DFT results

Calculations on NiSi2 [Fm-3m] (+3.6% biaxial strain in the (111) plane) with LDA (remark: without LO-TO splitting) yield a maximum zone-center phonon frequency (no LO-TO splitting) of 335 1/cm.
With HSE06, we obtain for SnPbGe2 [Pmc21] (remark: without LO-TO splitting) a maximum zone-center phonon frequency (no LO-TO splitting) of 232 1/cm.
With PBEsol, we obtain for PbLaS2F [P4/nmm] (in the BaLaS2F lattice) (remark: without LO-TO splitting) a maximum zone-center phonon frequency (no LO-TO splitting) of 340 1/cm.
With r2SCAN, we obtain for HfZrZnIn [I4/mmm] (under 5 GPa) (remark: without LO-TO splitting) a maximum zone-center phonon frequency (no LO-TO splitting) of 220 1/cm.
Calculations on HfRu2Sb2 [I4/mmm] with LDA (remark: without LO-TO splitting) yield a maximum zone-center phonon frequency (no LO-TO splitting) of 287 1/cm.
Calculations on TiPdS2 [P-6m2] with PET-OMat-S (machine-learned potential) (remark: without LO-TO splitting) yield a maximum zone-center phonon frequency (no LO-TO splitting) of 454 1/cm.
Calculations on NbIrCo2 [P4/mmm] with HSE06 (remark: without LO-TO splitting) yield a maximum zone-center phonon frequency (no LO-TO splitting) of 263 1/cm.
With PBEsol, we obtain for Ru2PtPd [P4/mmm] (remark: without LO-TO splitting) a maximum zone-center phonon frequency (no LO-TO splitting) of 217 1/cm.
Calculations on Li2MgThTe4 [P2/m] with PBEsol (remark: without LO-TO splitting) yield a maximum zone-center phonon frequency (no LO-TO splitting) of 253 1/cm.
Calculations on Cs2GeP2 [Ibam] with PBEsol (remark: without LO-TO splitting) yield a maximum zone-center phonon frequency (no LO-TO splitting) of 354 1/cm.
With HSE06, we obtain for Ta2V3 [Fmmm] (at 12 GPa) (remark: without LO-TO splitting) a maximum zone-center phonon frequency (no LO-TO splitting) of 283 1/cm.
With r2SCAN, we obtain for Sr2Cr3As2O2 [I-4m2] (-3% biaxial strain in the (001) plane) (remark: without LO-TO splitting) a maximum zone-center phonon frequency (no LO-TO splitting) of 588 1/cm.
With r2SCAN, we obtain for NaIO3 [R3m] (remark: without LO-TO splitting) a maximum zone-center phonon frequency (no LO-TO splitting) of 759 1/cm.
Calculations on ordered AlP0.2Sb0.8 [R3m] (under 1.5 GPa) with PBEsol (remark: without LO-TO splitting) yield a maximum zone-center phonon frequency (no LO-TO splitting) of 425 1/cm.
Calculations on K3AlP2 [Ibam] with PET-OMAD-S (machine-learned potential) (remark: without LO-TO splitting) yield a maximum zone-center phonon frequency (no LO-TO splitting) of 367 1/cm.
With PET-OMat-S (machine-learned potential), we obtain for V2CoSi2 [Immm] (remark: without LO-TO splitting) a maximum zone-center phonon frequency (no LO-TO splitting) of 542 1/cm.
With HSE03, we obtain for Ag2CuIn [P4/mmm] (remark: without LO-TO splitting) a maximum zone-center phonon frequency (no LO-TO splitting) of 159 1/cm.
With rVV10, we obtain for ZrGaAl2 [I4/mmm] (under 15 GPa) (remark: without LO-TO splitting) a maximum zone-center phonon frequency (no LO-TO splitting) of 351 1/cm.
Calculations on BaPbSO6 [P312] with PBEsol (remark: without LO-TO splitting) yield a maximum zone-center phonon frequency (no LO-TO splitting) of 695 1/cm.
Calculations on BaAgI5Br [P1] with PBEsol (remark: without LO-TO splitting) yield a maximum zone-center phonon frequency (no LO-TO splitting) of 166 1/cm.
With LDA, we obtain for ZnTe [P6422] (uniaxially strained by +2.25% along [0001]) (remark: without LO-TO splitting) a maximum zone-center phonon frequency (no LO-TO splitting) of 200 1/cm. When unstrained ZnTe (zinc blende, F-43m) is measured, the highest zone-centre phonon is 177 cm⁻¹ (single crystal, 300 K, off-resonance Raman).
With PBEsol, we obtain for K2Li2ThO4 [C2/m] (-1.5% biaxial strain in the (001) plane) (remark: without LO-TO splitting) a maximum zone-center phonon frequency (no LO-TO splitting) of 562 1/cm.
With r2SCAN+rVV10, we obtain for W2OF8 [C2/m] (remark: without LO-TO splitting) a maximum zone-center phonon frequency (no LO-TO splitting) of 857 1/cm.
Calculations on Hf4TaW3Si4 [I-42m] (-0.75% biaxial strain in the (001) plane) with MACE-MPA-0 (machine-learned potential) (remark: without LO-TO splitting) yield a maximum zone-center phonon frequency (no LO-TO splitting) of 351 1/cm.